Relaxed structures from a DFT study of interstitial Fe in CeO2 (Fm-3m)

They can include metastable forms and reference structures, such as a clean host or a free molecule. Learned potentials proposed many of the starting structures, and made any amorphous part.

A periodic cell (Ce20FeO40, charge +1, net moment 3 μB), relaxed in HSE06 with forces of up to 0.18 eV/Å left:
61
Lattice="-2.7188 5.4377 8.1565 8.1565 5.4377 2.7188 -8.1565 5.4377 -2.7188" pbc="T T T"
O -6.772 6.792 -1.371
O -4.068 6.799 -1.352
O -4.069 4.089 -1.34
Ce -2.701 2.722 -0.003
Ce -5.424 5.458 0.02
Ce -2.703 8.159 -0.004
O -1.335 4.09 1.336
O 1.386 4.089 1.346
O -1.337 6.8 1.348
O -1.337 9.519 1.347
O -4.053 4.081 1.361
O 4.088 4.081 1.366
O -6.806 6.833 1.39
O -4.04 6.791 1.364
O 1.366 6.79 1.366
O 4.087 6.791 1.377
O -4.039 9.527 1.365
O 1.366 9.527 1.366
Ce 0.021 2.72 2.607
Ce -2.68 5.419 2.717
Ce 2.735 5.422 2.74
Fe -8.14 8.159 2.716
Ce -5.314 8.158 2.722
Ce 0.001 8.161 2.696
Ce -2.678 10.899 2.716
O -9.475 9.485 4.042
O -6.815 9.485 4.047
O -1.308 4.049 4.101
O 1.35 4.049 4.108
O -4.051 6.792 4.084
O -1.348 6.808 4.064
O 1.385 6.806 4.071
O 4.104 6.799 4.081
O 6.821 6.79 4.053
O -4.052 9.527 4.084
O -1.349 9.511 4.065
O 1.386 9.51 4.072
O -4.072 12.228 4.067
O -1.308 12.271 4.104
Ce 0.015 5.547 5.437
Ce 2.756 8.159 5.416
Ce 0.018 10.771 5.433
Ce -5.446 10.858 5.435
Ce -2.811 13.598 5.428
Ce -2.722 8.159 5.456
O -4.072 6.799 6.789
O -1.352 6.808 6.797
O 1.382 6.807 6.804
O -4.071 9.519 6.788
O -1.351 9.512 6.798
O 1.38 9.51 6.805
O 4.084 9.527 6.785
O -4.084 12.229 6.787
O -1.317 12.27 6.761
O 1.341 12.269 6.769
Ce -2.699 5.423 8.13
Ce -2.703 10.895 8.13
Ce 0.033 8.156 8.173
Ce 2.713 10.898 8.152
Ce 0.011 13.599 8.262
O 4.073 9.527 9.506

A periodic cell (Ce20FeO40, net moment 2 μB), relaxed in HSE06:
61
Lattice="-2.7188 5.4377 8.1565 8.1565 5.4377 2.7188 -8.1565 5.4377 -2.7188" pbc="T T T"
O -4.062 4.082 -1.349
O -6.741 6.837 -1.327
Ce -2.721 2.718 -0.007
Ce -5.441 5.454 0.018
Ce -2.723 8.153 -0.008
O -1.357 4.088 1.323
O -1.353 6.784 1.335
O -4.073 4.076 1.355
O 1.359 4.096 1.356
O 4.047 4.08 1.374
O -6.812 6.82 1.407
O -4.062 6.794 1.352
O 1.344 6.785 1.372
O 4.054 6.781 1.378
O -4.092 9.529 1.356
O -1.417 9.466 1.409
O 1.394 9.477 1.419
Ce 0.004 2.722 2.61
Ce -2.696 5.418 2.709
Ce 2.704 5.423 2.733
Fe -8.152 8.153 2.72
Ce -5.328 8.156 2.725
Ce -0.018 8.156 2.701
Ce -2.701 10.886 2.713
O -1.368 6.806 4.041
O -9.426 9.428 3.975
O 1.315 4.035 4.121
O -1.344 4.062 4.058
O -4.071 6.781 4.065
O 1.359 6.803 4.075
O 4.059 6.794 4.078
O 6.74 6.827 4.118
O -6.792 9.494 4.061
O -4.054 9.515 4.077
O -1.354 9.52 4.089
O 1.372 9.509 4.099
O -4.071 12.226 4.058
O -1.307 12.278 4.133
Ce 0.002 5.546 5.433
Ce -2.731 8.158 5.448
Ce 2.737 8.154 5.42
Ce 0.001 10.769 5.449
Ce -5.447 10.856 5.428
Ce -2.825 13.59 5.421
O -4.137 6.847 6.74
O -1.313 6.854 6.741
O 1.386 6.803 6.804
O -4.077 9.528 6.782
O -1.365 9.517 6.809
O 1.367 9.511 6.817
O 4.067 9.519 6.767
O -6.783 12.229 6.794
O -4.088 12.221 6.785
O -1.339 12.244 6.784
O 1.323 12.275 6.776
Ce -2.712 10.892 8.129
Ce 0.016 8.156 8.174
Ce 2.699 10.889 8.155
Ce -0.005 13.592 8.267
O 4.008 9.477 9.46
Ce 5.441 10.858 10.851

A periodic cell (Ce20FeO40, charge +2, net moment 2 μB), relaxed in HSE06:
61
Lattice="-2.7188 5.4377 8.1565 8.1565 5.4377 2.7188 -8.1565 5.4377 -2.7188" pbc="T T T"
O -6.771 6.798 -1.39
Ce -2.702 2.721 -0.003
Ce -5.412 5.436 0.018
Ce 0.003 5.442 0.009
Ce -2.702 8.159 -0.003
O -4.053 4.058 1.345
O -1.316 4.077 1.315
O -1.327 6.784 1.348
O 1.354 6.786 1.332
O -1.37 9.503 1.346
O 1.397 4.094 1.381
O 4.079 4.096 1.365
O -6.695 6.693 1.373
O -4.01 6.785 1.363
O 4.068 6.804 1.398
O -4.1 9.517 1.365
O 1.367 9.52 1.385
Ce 0.031 2.709 2.575
Ce -2.684 5.434 2.721
Ce 2.749 5.438 2.704
Ce -5.304 8.074 2.729
Fe -8.14 8.159 2.716
Ce -0.008 8.158 2.697
Ce -2.731 10.854 2.684
O -7.007 9.284 3.951
O -1.412 4.178 4.09
O 1.384 6.708 4.052
O -4.008 6.796 4.093
O 4.095 6.776 4.078
O 6.79 6.774 4.1
O -1.331 6.895 4.073
O 1.376 9.421 4.085
O -4.129 9.525 4.087
O -9.584 9.625 4.059
O -1.377 9.609 4.062
O -3.994 12.231 4.064
O 1.169 3.842 4.198
O -1.117 12.471 4.199
Ce -0.05 5.569 5.434
Ce 2.754 8.118 5.416
Ce 0.084 10.749 5.436
Ce -2.819 13.682 5.422
Ce -2.721 8.199 5.454
Ce -5.392 10.902 5.466
O -1.136 12.476 6.671
O 1.409 6.709 6.807
O -4.071 6.823 6.805
O -1.343 6.897 6.784
O 1.364 9.423 6.796
O -6.757 9.543 6.769
O -4.062 9.542 6.791
O 4.041 9.522 6.777
O -1.351 9.61 6.817
O 1.446 12.14 6.779
O -4.023 12.238 6.786
O -6.754 12.253 6.805
Ce -2.712 5.445 8.132
Ce 2.716 10.883 8.149
Ce 0.041 8.16 8.173
Ce 0.002 13.609 8.294
O 4.043 9.533 9.507

A periodic cell (Ce20FeO40, charge +2, net moment 4 μB), relaxed in HSE06 with forces of up to 0.12 eV/Å left:
61
Lattice="-2.7188 5.4377 8.1565 8.1565 5.4377 2.7188 -8.1565 5.4377 -2.7188" pbc="T T T"
O -6.772 6.793 -1.377
O -4.069 4.09 -1.342
O -4.065 6.798 -1.349
Ce -2.702 2.721 -0.002
Ce -5.425 5.469 0.027
Ce -2.703 8.159 -0.003
O -1.334 4.087 1.335
O 1.389 4.086 1.343
O -1.338 6.796 1.345
O -1.339 9.519 1.344
O -4.053 4.086 1.36
O 4.09 4.084 1.368
O -6.808 6.838 1.4
O -4.041 6.79 1.364
O 1.363 6.794 1.37
O 4.086 6.793 1.378
O -4.048 9.523 1.368
O 1.367 9.525 1.371
Ce 0.028 2.722 2.534
Ce -2.679 5.419 2.721
Ce 2.734 5.414 2.746
Ce -5.287 8.149 2.724
Fe -8.14 8.159 2.716
Ce -0.013 8.161 2.697
Ce -2.682 10.897 2.719
O -6.855 9.447 4.028
O -9.473 9.48 4.032
O -1.295 4.043 4.112
O 1.323 4.014 4.125
O -4.055 6.791 4.083
O -1.348 6.811 4.063
O 1.385 6.796 4.076
O 4.107 6.797 4.083
O 6.821 6.79 4.055
O -4.07 9.523 4.085
O -1.354 9.525 4.064
O 1.387 9.509 4.074
O -4.053 12.233 4.066
O -1.269 12.308 4.123
Ce 0.008 5.577 5.436
Ce 2.762 8.155 5.414
Ce 0.025 10.741 5.434
Ce -10.855 10.85 5.405
Ce -5.441 10.859 5.432
Ce -2.837 13.606 5.426
Ce -2.728 8.163 5.456
O -1.29 12.304 6.745
O -4.071 6.794 6.79
O -1.354 6.809 6.796
O 1.386 6.793 6.805
O -4.074 9.521 6.786
O -1.352 9.523 6.794
O 1.381 9.507 6.806
O 4.089 9.527 6.786
O -4.075 12.232 6.783
O 1.328 12.275 6.758
Ce -2.7 10.903 8.123
Ce 2.712 10.899 8.148
Ce 0.046 8.157 8.172
Ce 0.005 13.596 8.335
O 4.074 9.528 9.505

A periodic cell (Ce20FeO40, charge +4, net moment 4 μB), relaxed in HSE06 with forces of up to 0.15 eV/Å left:
61
Lattice="-2.7188 5.4377 8.1565 8.1565 5.4377 2.7188 -8.1565 5.4377 -2.7188" pbc="T T T"
O -6.783 6.739 -1.278
Ce -5.37 5.348 -0.125
Ce -2.728 2.683 -0.022
Ce -0.002 5.431 0.009
Ce -2.72 8.165 -0.016
O 1.343 9.457 1.233
O -4.057 4.052 1.288
O -4.163 6.732 1.344
O -1.414 6.838 1.33
O -1.359 9.565 1.343
O 1.368 4.025 1.381
O -1.368 4.101 1.389
O 4.093 4.073 1.373
O 1.332 6.731 1.387
O -4.07 9.458 1.373
O 4.053 6.768 1.465
O -7.222 7.357 1.789
Ce -0.034 2.671 2.483
Ce -2.738 5.465 2.64
Ce -0.044 8.262 2.642
Fe -8.083 8.763 2.644
Ce -2.731 10.885 2.736
Ce 2.722 5.447 2.782
Ce -5.208 8.114 2.761
O -9.299 9.406 3.842
O -6.89 9.224 3.911
O -4.016 6.815 4.046
O -1.365 6.787 4.023
O 6.826 6.8 3.98
O 1.365 9.845 3.998
O -1.514 12.106 4.028
O -1.167 3.817 4.15
O 4.083 6.773 4.124
O 1.364 7.119 4.072
O -1.362 9.442 4.108
O -4.114 9.538 4.127
O -4.165 12.258 4.104
O 1.297 4.395 4.185
Ce 0.035 5.981 5.39
Ce 2.789 8.252 5.424
Ce -2.855 13.479 5.406
Ce -2.762 8.204 5.482
Ce -0.055 10.814 5.486
Ce -5.414 10.89 5.478
O -6.797 9.483 6.711
O 4.164 9.537 6.743
O -4.096 6.769 6.761
O 1.363 6.782 6.825
O -1.39 6.856 6.837
O 1.367 9.433 6.77
O -4.085 9.5 6.828
O -1.369 9.537 6.837
O -6.769 12.221 6.786
O -4.094 12.182 6.783
O -1.353 12.237 6.781
O 1.395 12.072 6.961
Ce 0.034 8.203 8.216
Ce 2.719 10.854 8.155
Ce 0.001 13.417 8.283
O 4.15 9.469 9.52
Ce 5.402 10.868 10.843

A periodic cell (Ce20FeO40, charge +3, net moment 3 μB), relaxed in HSE06:
61
Lattice="-2.7188 5.4377 8.1565 8.1565 5.4377 2.7188 -8.1565 5.4377 -2.7188" pbc="T T T"
O -6.768 6.796 -1.401
Ce -2.703 2.721 -0.003
Ce -5.402 5.43 0.021
Ce -0.011 5.43 0.029
Ce -2.703 8.159 -0.002
O -4.048 4.044 1.34
O -1.311 4.065 1.315
O 1.351 6.789 1.314
O -1.384 9.493 1.342
O 1.4 4.09 1.398
O 4.078 4.108 1.361
O -6.669 6.638 1.373
O -3.997 6.778 1.367
O -1.327 6.773 1.352
O 4.062 6.815 1.399
O -4.121 9.504 1.362
O 1.364 9.521 1.397
O -7.047 9.199 1.511
Ce 0.035 2.691 2.53
Ce -2.683 5.429 2.723
Ce 2.762 5.449 2.684
Ce -5.277 8.032 2.727
Fe -8.139 8.158 2.713
Ce -0.016 8.156 2.685
Ce -2.76 10.829 2.667
O -7.078 9.216 3.904
O 1.376 6.674 4.043
O -1.432 4.219 4.11
O -3.999 6.799 4.094
O 4.087 6.762 4.071
O 6.779 6.764 4.116
O -1.335 6.928 4.076
O 1.376 9.382 4.091
O -4.154 9.519 4.088
O -1.381 9.638 4.058
O -9.613 9.682 4.062
O -3.97 12.238 4.064
O -1.048 12.538 4.243
Ce -0.084 5.645 5.435
Ce 2.765 8.098 5.411
Ce 0.117 10.672 5.436
Ce -2.845 13.724 5.424
Ce -2.732 8.22 5.459
Ce -5.362 10.927 5.485
O -1.074 12.559 6.635
O 1.415 6.679 6.812
O -4.076 6.836 6.81
O -1.343 6.938 6.778
O 1.368 9.388 6.794
O 4.033 9.52 6.775
O -6.747 9.555 6.752
O -4.054 9.556 6.799
O -1.343 9.645 6.826
O 1.466 12.098 6.762
O -6.739 12.263 6.809
O -4.001 12.252 6.79
Ce -2.722 5.45 8.13
Ce 2.716 10.889 8.147
Ce 0.049 8.162 8.185
Ce -0.002 13.627 8.338
O 4.028 9.54 9.502

A periodic cell (Ce20FeO40, charge +3, net moment 5 μB), relaxed in HSE06 with forces of up to 0.16 eV/Å left:
61
Lattice="-2.7188 5.4377 8.1565 8.1565 5.4377 2.7188 -8.1565 5.4377 -2.7188" pbc="T T T"
O -6.732 6.749 -1.321
Ce -2.7 2.709 -0.003
Ce -5.388 5.416 -0.033
Ce -0.019 5.415 0.026
Ce -2.705 8.207 0.001
O 1.343 4.024 1.284
O -4.062 4.073 1.288
O 1.327 6.747 1.311
O -4.116 6.78 1.346
O -1.397 6.839 1.343
O -1.343 4.139 1.434
O 4.042 4.118 1.36
O 4.075 6.856 1.421
O -3.963 9.501 1.386
O 1.413 9.462 1.43
O -1.29 9.559 1.354
O -6.953 7.051 1.559
Ce 0.05 2.718 2.514
Ce -2.756 5.501 2.654
Fe -8.15 8.029 2.714
Ce -0.02 8.146 2.685
Ce -5.225 8.218 2.706
Ce -2.642 10.918 2.739
Ce 2.739 5.426 2.75
O -7.062 9.211 3.813
O 1.503 4.219 3.988
O -1.366 6.644 4.046
O -4.038 6.881 4.038
O 6.835 6.858 4.012
O -1.338 12.083 4.021
O 4.113 6.793 4.122
O 1.354 6.922 4.084
O -1.353 9.358 4.089
O -4.125 9.596 4.125
O 1.399 9.614 4.072
O -4.089 12.317 4.11
O -9.627 9.653 4.167
O -1.054 3.762 4.352
Ce 0.019 5.607 5.434
Ce 2.774 8.146 5.397
Ce 0.018 10.617 5.433
Ce -2.909 13.649 5.447
Ce -2.742 8.143 5.471
Ce -5.376 10.932 5.491
O -1.171 12.489 6.592
O -4.078 6.788 6.749
O -6.779 9.575 6.718
O 4.16 9.591 6.745
O 1.401 6.649 6.82
O -1.319 6.922 6.782
O 1.386 9.363 6.781
O -1.364 9.616 6.798
O -4.012 12.214 6.806
O -6.729 12.277 6.806
O -4.062 9.508 6.86
O 1.376 12.081 6.854
Ce -2.703 5.425 8.121
Ce 2.679 10.917 8.13
Ce 0.053 8.146 8.181
Ce -0.014 13.593 8.351
O 3.994 9.496 9.484

A periodic cell (Ce20FeO40, charge +6, net moment 2 μB), relaxed in HSE06 with forces of up to 0.10 eV/Å left:
61
Lattice="-2.7188 5.4377 8.1565 8.1565 5.4377 2.7188 -8.1565 5.4377 -2.7188" pbc="T T T"
O -6.391 6.238 -1.785
O -3.929 6.933 -1.18
Ce -2.687 8.139 0.044
Ce -2.666 2.649 0.064
Ce -0.037 5.332 0.061
Ce -5.362 5.52 0.18
O 1.454 9.264 0.851
O -4.051 4.051 1.275
O -6.824 6.834 1.264
O -1.357 4.082 1.419
O -1.347 6.795 1.356
O 4.145 6.785 1.445
O -4.068 9.462 1.406
O -1.333 9.523 1.411
O 1.368 3.802 1.453
O 1.343 6.541 1.451
O -4.112 6.775 1.483
Ce -2.702 5.445 2.726
Ce 7.877 5.444 2.741
Ce -5.444 8.096 2.734
Ce -0.025 8.107 2.693
Ce -0.08 2.762 2.824
Ce 2.792 5.337 2.811
Ce -2.758 10.846 2.76
O 1.344 9.55 3.932
O -1.336 6.785 3.99
O -1.344 4.035 4.129
O -4.078 6.82 4.101
O 4.147 6.756 4.119
O 6.848 6.837 4.112
O -4.226 9.55 4.095
O -1.416 9.475 4.072
O -9.519 10.272 4.072
O -1.439 12.188 4.095
O -4.187 12.292 4.119
O 1.396 4.101 4.165
O 1.414 6.859 4.154
O -7.298 9.274 4.209
Ce 0.031 5.505 5.182
Ce 2.814 8.224 5.34
Ce -2.841 8.193 5.359
Fe -8.25 10.369 5.36
Ce -0.041 10.769 5.355
Ce -2.752 13.522 5.402
Ce -5.269 10.947 5.57
O -7.036 9.802 6.594
O -1.361 7.343 6.731
O 1.421 9.246 6.736
O 4.131 9.529 6.744
O 1.41 11.977 6.731
O -4.104 6.732 6.799
O -1.353 9.545 6.828
O -3.978 12.167 6.811
O -1.35 12.184 6.767
O -4.165 9.46 6.857
O 0.934 6.234 7.239
Ce 2.803 10.772 8.119
Ce 0.035 12.998 8.19
Ce 0.096 8.233 8.254
O 4.121 9.431 9.488
O 1.387 9.6 9.514

A periodic cell (Ce20FeO40, charge +5, net moment 3 μB), relaxed in DD-RSH-CAM:
61
Lattice="-2.7188 5.4377 8.1565 8.1565 5.4377 2.7188 -8.1565 5.4377 -2.7188" pbc="T T T"
O -6.811 6.7 -1.3
O -4.046 6.812 -1.346
Ce -5.377 5.354 -0.1
Ce -2.721 2.69 -0.004
Ce -2.717 8.144 -0.007
Ce -0.064 5.354 0.091
O 1.365 9.427 1.219
O -4.066 4.007 1.275
O 1.37 6.698 1.293
O -1.392 6.814 1.335
O -4.061 9.417 1.348
O -4.123 6.683 1.376
O -1.351 9.555 1.358
O 1.353 3.99 1.499
O -1.357 4.081 1.452
O 4.062 6.794 1.47
O -7.083 7.117 1.645
Ce -0.048 2.567 2.511
Ce -0.036 8.2 2.649
Ce -2.732 5.455 2.694
Fe -8.149 8.318 2.719
Ce -2.723 10.864 2.726
Ce 2.799 5.429 2.754
Ce -5.184 8.069 2.78
O -6.905 9.369 3.759
O -9.487 9.676 3.913
O -1.49 12.174 3.923
O -1.347 6.773 4.022
O 6.81 6.798 3.962
O 1.37 6.965 4.036
O 1.38 9.678 3.978
O 4.088 6.718 4.112
O -3.973 6.807 4.071
O -1.337 9.438 4.129
O -4.096 9.535 4.13
O -4.184 12.246 4.078
O 1.358 4.238 4.286
O -1.237 3.923 4.404
Ce -0.001 5.851 5.434
Ce 2.746 8.195 5.37
Ce 0 10.707 5.434
Ce -2.968 13.502 5.363
Ce -2.747 8.193 5.499
Ce -5.427 10.892 5.453
O -1.075 12.556 6.5
O 1.337 9.442 6.739
O -6.801 9.517 6.696
O 4.099 9.535 6.735
O -4.094 6.72 6.758
O 1.345 6.778 6.843
O -1.374 6.966 6.829
O -4.033 12.12 6.772
O -4.094 9.444 6.871
O -1.383 9.679 6.893
O 1.485 12.181 6.944
Ce 2.722 10.864 8.139
Ce 0.034 8.2 8.219
Ce 0.042 13.438 8.362
O 4.069 9.418 9.514
O 1.351 9.553 9.509
Ce 5.352 10.87 10.839

A periodic cell (Ce20FeO40, charge +3, net moment 1 μB), relaxed in DD-RSH-CAM:
61
Lattice="-2.7188 5.4377 8.1565 8.1565 5.4377 2.7188 -8.1565 5.4377 -2.7188" pbc="T T T"
O -6.754 6.681 -1.27
Ce -5.359 5.35 -0.09
Ce -2.719 2.642 -0.002
Ce -2.718 8.155 -0.003
Ce -0.079 5.352 0.083
O -4.049 3.974 1.328
O 1.317 6.681 1.265
O -4.136 9.399 1.328
O 1.35 9.41 1.269
O 1.37 3.973 1.443
O -1.365 4.103 1.383
O 4.083 4.117 1.363
O -4.178 6.671 1.366
O -1.44 6.837 1.357
O -1.365 9.555 1.351
O 4.032 6.812 1.473
O -7.157 7.246 1.733
Ce -0.049 2.631 2.571
Ce -2.76 5.449 2.688
Ce -0.044 8.196 2.653
Fe -8.157 8.573 2.716
Ce -2.72 10.847 2.705
Ce 2.696 5.417 2.772
Ce -5.29 8.113 2.791
O -9.34 9.703 3.869
O -1.471 12.007 3.928
O -1.363 6.708 4.037
O 6.844 6.812 3.959
O 1.385 7.006 4.018
O -6.857 9.18 4.031
O 1.391 9.757 4.007
O -1.299 3.741 4.119
O 4.083 6.69 4.118
O -3.992 6.865 4.055
O -1.321 9.353 4.12
O -4.088 9.579 4.105
O -4.164 12.302 4.095
O 1.183 4.266 4.281
Ce 0 5.807 5.435
Ce 2.751 8.193 5.405
Ce 0.001 10.798 5.436
Ce -2.867 13.55 5.362
Ce -2.75 8.194 5.464
Ce -5.396 10.885 5.463
O -1 12.683 6.418
O 1.322 9.352 6.749
O -4.083 6.69 6.752
O 1.364 6.709 6.833
O -4.107 9.41 6.823
O -6.791 9.54 6.768
O 4.089 9.58 6.765
O -3.979 12.107 6.784
O -6.716 12.274 6.793
O -1.384 7.006 6.851
O -1.393 9.756 6.863
O 1.471 12.007 6.942
Ce -2.695 5.416 8.099
Ce 0.043 8.195 8.216
Ce 2.72 10.848 8.164
Ce 0.05 13.506 8.297
O 4.136 9.401 9.54

A periodic cell (Ce20FeO40, charge +3, net moment 5 μB), relaxed in DD-RSH-CAM:
61
Lattice="-2.7188 5.4377 8.1565 8.1565 5.4377 2.7188 -8.1565 5.4377 -2.7188" pbc="T T T"
O -6.764 6.684 -1.303
Ce -5.381 5.369 -0.061
Ce -2.718 2.669 -0.003
Ce -2.719 8.174 -0.003
Ce -0.055 5.369 0.055
O -4.062 3.993 1.306
O 1.329 3.958 1.337
O 1.326 6.685 1.297
O -1.422 6.848 1.349
O -1.319 9.573 1.346
O -1.36 4.136 1.409
O 4.037 4.136 1.368
O -4.154 6.695 1.368
O 4.067 6.855 1.447
O -4.025 9.411 1.365
O 1.39 9.396 1.375
O -7.063 7.143 1.636
Ce -0.02 2.652 2.508
Ce -2.755 5.471 2.682
Ce -5.231 8.158 2.748
Ce -0.045 8.174 2.675
Fe -8.157 8.302 2.716
Ce -2.683 10.889 2.715
Ce 2.694 5.393 2.782
O -6.984 9.233 3.916
O -1.368 6.668 4.046
O -4.008 6.886 4.048
O 6.81 6.855 3.984
O 1.394 9.705 4.048
O -1.437 12.06 3.963
O 1.399 4.278 4.097
O 4.071 6.706 4.121
O 1.338 6.992 4.072
O -1.342 9.359 4.104
O -4.119 9.596 4.113
O -9.557 9.716 4.054
O -4.148 12.323 4.102
O -1.172 3.796 4.235
Ce 0.001 5.708 5.434
Ce 2.749 8.169 5.394
Ce -0.001 10.718 5.434
Ce -2.925 13.596 5.402
Ce -2.748 8.17 5.477
Ce -5.402 10.909 5.468
O -1.093 12.581 6.515
O -4.07 6.706 6.748
O -6.796 9.574 6.742
O 1.368 6.668 6.824
O -1.337 6.991 6.798
O -4.094 9.431 6.844
O 1.342 9.361 6.765
O 4.119 9.596 6.756
O -1.395 9.705 6.822
O -4.002 12.132 6.783
O -6.735 12.286 6.801
O 1.438 12.06 6.907
Ce -2.695 5.392 8.087
Ce 0.047 8.174 8.195
Ce 2.685 10.888 8.156
Ce 0.018 13.527 8.363
O 4.025 9.409 9.505

A periodic cell (Ce20FeO40, charge +1, net moment 3 μB), relaxed in DD-RSH-CAM:
61
Lattice="-2.7188 5.4377 8.1565 8.1565 5.4377 2.7188 -8.1565 5.4377 -2.7188" pbc="T T T"
O -6.772 6.793 -1.373
O -4.07 6.8 -1.353
O -4.069 4.088 -1.343
Ce -2.703 2.721 -0.003
Ce -5.425 5.459 0.021
Ce -2.702 8.159 -0.003
O -1.337 4.087 1.338
O 1.385 4.087 1.346
O -1.335 6.8 1.346
O -1.335 9.519 1.348
O -4.052 4.081 1.364
O 4.087 4.08 1.367
O -6.801 6.829 1.388
O -4.043 6.793 1.364
O 1.367 6.793 1.367
O 4.088 6.794 1.375
O -4.042 9.525 1.364
O 1.368 9.525 1.367
Ce 0.027 2.721 2.608
Ce -2.678 5.424 2.719
Ce 2.732 5.423 2.739
Fe -8.14 8.159 2.716
Ce -5.313 8.159 2.725
Ce -0.002 8.158 2.698
Ce -2.68 10.895 2.719
O -9.478 9.489 4.044
O -1.311 4.051 4.097
O 1.355 4.051 4.106
O -4.053 6.793 4.085
O -1.344 6.807 4.067
O 1.385 6.806 4.074
O 4.104 6.8 4.083
O 6.82 6.793 4.056
O -6.813 9.487 4.053
O -4.053 9.524 4.085
O -1.344 9.513 4.065
O 1.384 9.511 4.074
O -4.07 12.232 4.066
O -1.311 12.268 4.098
Ce 0.016 5.547 5.435
Ce 2.752 8.158 5.418
Ce 0.017 10.771 5.435
Ce -10.855 10.859 5.411
Ce -5.444 10.86 5.431
Ce -2.811 13.597 5.426
Ce -2.72 8.16 5.452
O -4.071 6.799 6.787
O -1.351 6.807 6.795
O 1.377 6.805 6.804
O -4.071 9.518 6.787
O -1.352 9.512 6.795
O 1.378 9.511 6.803
O 4.086 9.525 6.785
O -4.082 12.231 6.787
O -1.321 12.267 6.763
O 1.344 12.267 6.773
Ce -2.699 10.895 8.13
Ce 0.034 8.16 8.171
Ce 2.711 10.894 8.15
Ce 0.007 13.596 8.262
O 4.075 9.525 9.506

A periodic cell (Ce20FeO40, net moment 4 μB), relaxed in DD-RSH-CAM:
61
Lattice="-2.7188 5.4377 8.1565 8.1565 5.4377 2.7188 -8.1565 5.4377 -2.7188" pbc="T T T"
O -6.842 6.845 -1.433
Ce -2.717 2.716 0.002
Ce -5.443 5.453 0.018
Ce -2.718 8.159 0.001
O -1.332 4.089 1.328
O 1.377 4.093 1.344
O -1.325 6.791 1.339
O 1.292 9.467 1.306
O -4.013 4.024 1.42
O 4.075 4.087 1.376
O -3.995 6.848 1.421
O 1.366 6.78 1.362
O 4.078 6.778 1.389
O -4.074 9.533 1.367
O -1.38 9.518 1.359
O -6.882 6.883 1.45
Ce 0.004 2.725 2.6
Ce -2.698 5.418 2.721
Ce 2.714 5.418 2.739
Fe -8.162 8.157 2.712
Ce -5.329 8.158 2.73
Ce -0.017 8.153 2.691
Ce -2.706 10.894 2.721
O -9.492 9.483 4.017
O -6.834 9.49 4.029
O -1.334 4.05 4.081
O 1.334 4.066 4.089
O -4.07 6.788 4.107
O -1.364 6.806 4.052
O 1.367 6.788 4.061
O 4.075 6.786 4.089
O 6.782 6.786 4.066
O 1.314 9.446 4.129
O -4.079 9.519 4.089
O -1.381 9.514 4.068
O -4.101 12.228 4.075
O -1.364 12.261 4.093
Ce 0.001 5.544 5.423
Ce 2.733 8.152 5.421
Ce -0.004 10.764 5.437
Ce -5.459 10.858 5.434
Ce -2.83 13.594 5.427
Ce -2.736 8.155 5.451
O -6.746 12.286 6.742
O -4.082 6.801 6.8
O -1.372 6.796 6.768
O 1.352 6.801 6.778
O -6.74 9.462 6.755
O -4.058 9.521 6.787
O -1.358 9.503 6.793
O 1.365 9.516 6.825
O 4.065 9.523 6.812
O -4.071 12.227 6.792
O -1.325 12.261 6.758
O 1.341 12.258 6.808
Ce -2.704 10.894 8.133
Ce 0.023 8.156 8.171
Ce 2.694 10.893 8.16
Ce -0.002 13.588 8.26
O 4.066 9.523 9.521
Ce 5.443 10.857 10.85

A periodic cell (Ce20FeO40, charge +2, net moment 2 μB), relaxed in DD-RSH-CAM:
61
Lattice="-2.7188 5.4377 8.1565 8.1565 5.4377 2.7188 -8.1565 5.4377 -2.7188" pbc="T T T"
O -6.789 6.799 -1.389
O -4.051 6.814 -1.35
Ce -2.702 2.721 -0.003
Ce -5.412 5.446 0.025
Ce 0.004 5.438 0.013
Ce -2.703 8.159 -0.003
O -1.304 4.075 1.32
O 1.346 6.788 1.342
O -1.354 9.503 1.344
O -4.047 4.073 1.351
O 1.406 4.092 1.371
O 4.089 4.097 1.363
O -6.7 6.691 1.374
O -4.015 6.803 1.364
O -1.337 6.784 1.35
O 4.056 6.805 1.393
O -4.083 9.532 1.368
O 1.384 9.519 1.383
Ce 0.032 2.701 2.571
Ce -2.68 5.434 2.727
Ce 2.748 5.441 2.7
Ce -5.298 8.083 2.726
Fe -8.14 8.159 2.716
Ce -0.01 8.156 2.693
Ce -2.728 10.865 2.683
O -6.994 9.308 3.966
O -1.41 4.172 4.102
O 1.387 6.712 4.057
O -4.005 6.798 4.084
O 4.087 6.79 4.073
O 6.777 6.776 4.094
O -1.325 6.887 4.073
O 1.371 9.425 4.088
O -4.129 9.521 4.089
O -9.58 9.627 4.058
O -1.379 9.6 4.059
O -3.995 12.234 4.062
O 1.194 3.852 4.176
O -1.13 12.448 4.184
Ce -0.04 5.583 5.435
Ce 2.756 8.124 5.414
Ce 0.073 10.734 5.434
Ce -2.826 13.672 5.425
Ce -2.722 8.194 5.456
Ce -5.395 10.891 5.468
O -1.162 12.466 6.694
O 1.412 6.718 6.81
O -4.076 6.808 6.799
O -1.338 6.893 6.781
O 1.358 9.431 6.797
O -6.744 9.542 6.775
O -4.054 9.528 6.796
O 4.039 9.52 6.785
O -1.354 9.606 6.813
O 1.443 12.145 6.768
O -4.04 12.224 6.783
Ce -2.712 5.435 8.126
Ce 2.714 10.884 8.143
Ce 0.043 8.162 8.177
Ce 0.001 13.617 8.298
O 4.048 9.515 9.506
